DFT-PBE run on Pb3S2Se (P-3m1, trigonal) finished: cell volume per atom = 28.5 A^3/atom
DFT (LDA) run on InAl2BSb4 (R3m), (11-20) surface, 6.3 Å film finished: surface energy σ = 0.44 J m-2
DFT-PBE run on La2O3 (P-3m1, trigonal), (0001) surface plane, film 5.9 angstroms in thickness finished: ionization potential = 5.61 eV
MACE-MPA-0 (machine-learned potential) run on pyrargyrite (Ag3SbS3) (R3c, rhombohedral), magnesium at the antimony position (Mg_Sb), 1-in-4 replacement finished: substitution energy E_sub = -1.31 eV
DFT-r2SCAN run on RbMgH3 (Pm-3m), neutral H vacancy, 40-atom cell finished: calculated widest gap in the density of states around EF = 2.023 eV, calculated HOMO-LUMO gap = 0.454 eV
HSE06@PBE run on ordered Sn0.5Ge0.5O2 (P2_1/c, monoclinic), (001) surface plane, film 10.2 angstroms in thickness finished: CBM depth below vacuum = 6.03 eV
PET-MAD-S 1.6+D3(BJ) (machine-learned potential) run on Bi2Te2Se (R-3m, rhombohedral) finished: formation enthalpy = -0.36 eV per atom [experiment: formation enthalpy -102 kJ/mol (at 298 K, by electromotive force measurements)]
PBEsol+D3 run on InTe (P6_3/mmc, hexagonal), 2D slab, layer number N = 1 finished: ionization potential = 5.26 eV
DFT (LDA) run on Cd2Cl3Br (P3m1), Se substituting for Br, 1 in 4 (remark: doubtful: the moment doesn't fit the electron count, so bands are partly filled on this k-mesh) finished: total spin moment per cell = 0.780 Bohr magnetons, maximum atom-resolved spin moment = 0.297 Bohr magnetons
DFT-PBE run on MoW2NbSi8 (Cmmm, orthorhombic), (010) surface plane, film 11.9 angstroms in thickness (remark: doubtful: it includes the strain energy of another functional's geometry) finished: surface energy σ = 2.32 J m-2
DFT-r2SCAN run on tetragonal ZrO2, (100) surface plane, film 3.6 angstroms in thickness finished: ionization potential = 6.54 eV
Stillinger-Weber (force field) run on Zn5CdSe3Te3 (P31m) finished: B0 = 68 GPa
DFT-PBEsol run on corundum V2O3 (R-3c) finished: a = 4.781 Å, unit cell dimension c = 14.24 Å [experiment: a = 4.952, c = 14.003 Å (corundum, single crystal, metallic phase)]
DFT-PBEsol run on half-Heusler BiCuMg, (110) surface plane, film 6.7 angstroms in thickness finished: vacuum work function = 4.20 eV
DFT-r2SCAN run on TaAlO4 (C2/m, monoclinic), (001) surface plane, film 6.2 angstroms in thickness (remark: doubtful: it includes the strain energy of another functional's geometry) finished: surface energy σ = 0.97 J m-2
DFT-PBE run on Au (Fm-3m, cubic) finished: cell volume per atom = 17.9 A^3/atom [experiment: volume 16.88 Å³/atom (293 K, diffraction)]